SevenNet-l3i5+D3(BJ) (machine-learned potential) gives neutral interstitial fluorine in trigonal LiIO3 [P3] (vs. pure elements, 30 atoms/cell) a ΔE_f of -0.2 eV.
PBE+D3(BJ) gives Nb3WS5Te3 [Cm] a V/N of 21 Å3/atom.
DFT-LDA gives a neutral nickel vacancy in cubic NiSi2 [Fm-3m] (24-atom host supercell) a near-Fermi-level density of states (DOS, window half-width ≈ 0.4 eV) of 0.287 states/eV per atom.
DFT (PBEsol) predicts that the (010) surface of Ti2PtNiSi2 [P21/m] (7.4 Å film) has a near-Fermi-level density of states (DOS, window half-width ≈ 0.2 eV) of 0.853 states/eV per atom.
DFT-LDA gives trigonal Ge2SiC(11-20) surface [P3m1] (7.1-Å-thick slab) a surface energy γ of 0.9 J m⁻².
DFT (PBE) gives trigonal Ga2AlP3 [P3m1] a calculated energy band gap of 1.6 eV.
DFT (PBE) gives tetragonal YScInN3(110) surface [I4mm] (4.7-Å-thick slab) a mean distance to the closest neighbouring atom of 2.225 Å, a distance between the top and bottom atomic planes of the slab of 2.440 Å and a shortest nearest-neighbor distance of 2.093 Å.
r2SCAN meta-GGA predicts that tetragonal NbAs2(110) surface [I4/mmm] (12.0-Å-thick slab) has a near-Fermi-level density of states (DOS, window half-width ≈ 0.2 eV) of 0.448 states/eV per atom.
r2SCAN meta-GGA gives substitutional arsenic on the silicon site (next to 9 Si, 2 Ti and 3 Zr) in orthorhombic ZrTiSi4 [F222] (25% As-doped) a near-Fermi-level density of states (DOS, window half-width ≈ 0.4 eV) of 0.307 states/eV per atom.
rev-vdW-DF2 gives the (110) surface of WGeSi [I4mm] (4.6 Å film) a near-Fermi-level density of states (DOS, window half-width ≈ 0.2 eV) of 0.873 states/eV per atom.
HSE06 hybrid DFT gives monoclinic HfZrTi2O8 [Cm] a calculated largest energy gap near the Fermi level of 4.447 eV and a calculated electronic gap between occupied and empty levels of 4.447 eV.
Stillinger-Weber (force field) predicts that monoclinic Cd6Se3TeS2 [Cm] has a bulk modulus K of 54 GPa.
revPBE predicts that orthorhombic HfZrO4(010) surface [Cmmm] (13.8-Å-thick slab) has a CBM depth below vacuum of 3.7 eV.
When Mo0.5W0.5Se2 (monolayer, P63/mmc) is measured, the optical gap is 1.63 eV (monolayer, 12 K, photoluminescence). DFT (PBE) predicts that hexagonal WMoSe4 [P-6m2] has a calculated largest energy gap near the Fermi level of 0.912 eV and a calculated electronic gap between occupied and empty levels of 0.912 eV.
DFT (PBE) gives a thin (11-20)-oriented layer of BaSrO2 (~8 Å thick ({110} of the parent cubic lattice), outermost Ba replaced by Pb) a mean distance to the closest neighbouring atom of 2.326 Å, a geometric thickness (center to center of the outermost atoms) of 5.643 Å and a distance from a substituted site to the nearest host atom in the film of 2.262 Å.
Measurements on SnO2 (P42/mnm) find an electron affinity of 4.8 eV. revTPSS predicts that rutile SnO2(001) surface [P42/mnm] (8.0-Å-thick slab) has a CBM depth below vacuum of 5.7 eV.
DFT (PBEsol) predicts that tetragonal MnCuCdAl(110) surface [P4mm] (6.0-Å-thick slab) has a calculated energy band gap of 0.0 eV.
PBE+D3 predicts that substitutional sodium on the lithium site in tetragonal LiAgIn2Te4 [I-4] (1-in-4 replacement) has a calculated largest energy gap near the Fermi level of 0.898 eV and a calculated electronic gap between occupied and empty levels of 0.898 eV.
r2SCAN meta-GGA predicts that the (110) surface of δ-TiH2 [Fm-3m] (7.7 Å film) has a distance between the top and bottom atomic planes of the slab of 6.383 Å and a shortest nearest-neighbor distance of 1.787 Å.
r2SCAN meta-GGA gives a thin (001)-oriented layer of Cr (thickness ≈ 10 Å, Ni substituted for the outermost Cr) (remark: doubtful) a near-Fermi-level density of states (DOS, window half-width ≈ 0.2 eV) of 0.533 states/eV per atom, a spin polarization around the Fermi energy of 25.62 % and a largest local magnetic moment (spin contribution) of 2.359 μB.
WC predicts that the (111) surface of L12 PdCu3 [Pm-3m] (8.6 Å film) has a work function Φ of 4.9 eV.
SevenNet-0 (machine-learned potential) predicts that orthorhombic AgTlTe(010) surface [Pnma] (4.9-Å-thick slab) (remark: doubtful: the cells may differ in a second way, such as a distortion that only some of them made, so their differences needn't come from the stated change) has a surface energy γ of 0.1 J m⁻².
r2SCAN+rVV10 gives substitutional antimony on the selenium site (site 4 of 4) in trigonal Sn3S2Se4 [P3m1] (1-in-16 replacement) a calculated electronic gap between occupied and empty levels of 0.000 eV.
rev-vdW-DF2 predicts that a neutral tin vacancy in rhombohedral SnSb2Te4 [R-3m] (vs. pure elements, 28 atoms/cell) has a ΔE_f of 1.1 eV.